{"formula": "CdIn2SiN4", "sg": "I-42m", "xc": "r²SCAN", "remark": "without LO-TO splitting", "maximum zone-center phonon frequency (no LO-TO splitting) [cm^-1]": 790}
{"formula": "Ti4Ga3", "sg": "P6/mmm", "xc": "optB86b-vdW", "volume [Å³/atom]": 15}
{"formula": "Au3Cu5", "sg": "Cmmm", "case": "+2.4% biaxial strain in the (001) plane", "xc": "r²SCAN", "lowest q = 0 optical phonon frequency ν_opt (minus sign if imaginary) [cm^-1]": 65.03}
{"formula": "BaAgP", "sg": "P6_3/mmc", "xc": "TM", "theoretical E_gap [eV]": 0.3}
{"formula": "LaYInAl", "sg": "F-43m", "xc": "MS2", "formation energy [eV/atom]": -0.5}
{"formula": "hexagonal delafossite ScCuO2", "case": "uniaxial ε_[0001] = +2%, ε_⊥ = 0", "xc": "PET-OMat-S+D3(BJ) (machine-learned potential)", "E_strain [meV atom⁻¹]": 5.919, "axial stress under uniaxial loading (tensile positive) [GPa]": 7.350}
{"formula": "Zr3HfZn4", "sg": "P4/mmm", "xc": "PBEsol", "lowest q = 0 optical phonon frequency ν_opt (minus sign if imaginary) [cm^-1]": 70.02}
{"formula": "Mg2Hg2ZnS5", "sg": "R3m", "case": "-0.75% biaxial strain in the (11-20) plane", "xc": "MACE-MPA-0 (machine-learned potential)", "lowest q = 0 optical phonon frequency ν_opt (minus sign if imaginary) [cm^-1]": 22.18}
{"formula": "FeB-type HfSi", "case": "under biaxial strain of +1% in the (100) plane", "xc": "r²SCAN", "lowest q = 0 optical phonon frequency ν_opt (minus sign if imaginary) [cm^-1]": 106.7}
{"formula": "ScMg6Y", "sg": "P4/mmm", "xc": "HSE06", "lowest q = 0 optical phonon frequency ν_opt (minus sign if imaginary) [cm^-1]": 100.4}
{"formula": "CsRbOsO2F4", "sg": "Cm", "xc": "PBEsol", "theoretical E_g^dir [eV]": 1.187}
{"formula": "HfSnS3Se", "sg": "Cm", "case": "lattice fixed to that of HfPtS3Se", "xc": "HSE06+D3(BJ)", "theoretical E_gap [eV]": 0.9}
{"formula": "MgSnF6", "sg": "P312", "xc": "r²SCAN", "formation energy [eV/atom]": -3.2}
{"formula": "Mg2Hg2Se3Te", "sg": "R3m", "case": "+1% biaxial strain in the (11-20) plane", "xc": "r²SCAN", "cell length a [Å]": 4.411, "c-axis length [Å]": 42.97, "theoretical density [g/cm³]": 5.659, "mean nearest-neighbor separation [Å]": 2.638, "smallest first-neighbour distance of selenium [Å]": 2.586, "longest Se–X distance (X = first-shell neighbor) [Å]": 2.702}
{"formula": "rock-salt BaO", "case": "under biaxial strain of +2.4% in the (001) plane", "measured": "unstrained BaO (halite, Fm-3m): density = 6.09 g/cm³ (calculated from molar volume)", "xc": "r²SCAN", "theoretical density [g/cm³]": 5.794, "mean nearest-neighbor separation [Å]": 2.727, "smallest first-neighbour distance of oxygen [Å]": 2.727, "longest O–X distance (X = first-shell neighbor) [Å]": 2.839, "out-of-plane strain normal to (001) [%]": -1.641}
{"formula": "chalcopyrite AgInSe2", "sg": "I-42d", "case": "+0.5% biaxial strain in the (110) plane", "measured": "unstrained AgInSe2 (I-42d): highest zone-centre phonon = 219 cm⁻¹ (single crystal, polarised far-infrared reflectivity at room temperature)", "xc": "PET-OMat-S (machine-learned potential)", "remark": "without LO-TO splitting", "maximum zone-center phonon frequency (no LO-TO splitting) [cm^-1]": 190}
{"formula": "Ti3Ag5", "sg": "Amm2", "xc": "LDA", "remark": "doubtful: it includes the strain energy of another functional's geometry", "ΔE_mix vs. P63/mmc Ti and P63/mmc Ag [meV atom⁻¹]": 66.25}
{"formula": "Hf2Pt2ZnHg", "sg": "C2/m", "xc": "optB86b-vdW", "mean density of states in a window of roughly ±0.2 eV centred on E_F [states/eV per atom]": 0.400}
{"formula": "BaLaS2F", "sg": "P4/nmm", "case": "under biaxial strain of +1% in the (100) plane", "xc": "PBEsol+D3(BJ)", "lowest q = 0 optical phonon frequency ν_opt (minus sign if imaginary) [cm^-1]": -28.02}
{"formula": "ScInN2", "sg": "R-3m", "xc": "r²SCAN", "cell length a [Å]": 3.265, "c-axis length [Å]": 15.69, "theoretical density [g/cm³]": 6.457, "mean nearest-neighbor separation [Å]": 2.278, "smallest first-neighbour distance of indium [Å]": 2.328, "longest In–X distance (X = first-shell neighbor) [Å]": 2.328}
{"formula": "OsSi2", "sg": "Fm-3m", "case": "lattice fixed to that of FeSi2", "xc": "AM05", "mean density of states in a window of roughly ±0.2 eV centred on E_F [states/eV per atom]": 0.518, "average electron speed at the Fermi level [10⁵ m/s]": 7.587}
{"formula": "ScSbCr2O6", "sg": "R3", "xc": "PET-OMat-S (machine-learned potential)", "remark": "not the ground state; without LO-TO splitting", "maximum zone-center phonon frequency (no LO-TO splitting) [cm^-1]": 633}
{"formula": "GaIn4P2As3", "sg": "Imm2", "case": "under biaxial strain of +3% in the (001) plane", "xc": "r²SCAN", "E_strain [meV atom⁻¹]": 12.50, "average in-plane stress (tensile positive) [GPa]": 2.468}
{"formula": "Y2In", "sg": "P63/mmc", "case": "+1.2% uniaxial strain along [1-100]", "xc": "r²SCAN", "mean density of states in a window of roughly ±0.2 eV centred on E_F [states/eV per atom]": 1.274, "E_strain [meV atom⁻¹]": 0.525, "axial stress under uniaxial loading (tensile positive) [GPa]": 0.547}
{"formula": "AgInTe2", "sg": "P-4m2", "measured": "AgInTe2 (I-42d): formation enthalpy = -0.2982 eV/atom (powder, 298 K, solid-state EMF at 420-489 K)", "xc": "HSE06", "remark": "doubtful: it includes the strain energy of another functional's geometry", "formation energy [eV/atom]": -0.4}
{"formula": "InGa4P3As2", "sg": "R3m", "case": "under uniaxial strain of +1% in the [11-20] direction", "xc": "SevenNet-0+D3(BJ) (machine-learned potential)", "volume [Å³/atom]": 22}
{"formula": "WTaAl6", "sg": "C2/m", "xc": "HSE06", "remark": "doubtful: it includes the strain energy of another functional's geometry", "formation energy [eV/atom]": -0.3}
{"formula": "Ni3Co2Cu", "sg": "P-3m1", "case": "lattice fixed to that of Ti3Co2Cu", "xc": "WC", "mean density of states in a window of roughly ±0.2 eV centred on E_F [states/eV per atom]": 2.126, "spin polarization near E_F [%]": -82.63, "maximum spin magnetic moment on a single atom [Bohr magnetons]": 1.993}
{"formula": "Pb4Cd2S3Se3", "sg": "C2/m", "xc": "LAK", "remark": "doubtful: it includes the strain energy of another functional's geometry", "formation energy [eV/atom]": -0.7}
{"formula": "AgZn2Ga", "sg": "R3m", "xc": "HISS", "mean density of states in a window of roughly ±0.2 eV centred on E_F [states/eV per atom]": 0.249, "average electron speed at the Fermi level [10⁵ m/s]": 10.83}
{"formula": "Sr2CdSn3", "sg": "Cm", "xc": "MACE-MPA-0 (machine-learned potential)", "bulk modulus K [GPa]": 33}
{"formula": "ZnY2GeO6", "sg": "R-3", "xc": "PBEsol", "G_VRH [GPa]": 47.99, "E_Hill [GPa]": 129.4, "elastic stiffness coefficient c11 [GPa]": 272.3, "elastic stiffness coefficient c12 [GPa]": 154.3, "elastic stiffness coefficient c13 [GPa]": 65.87}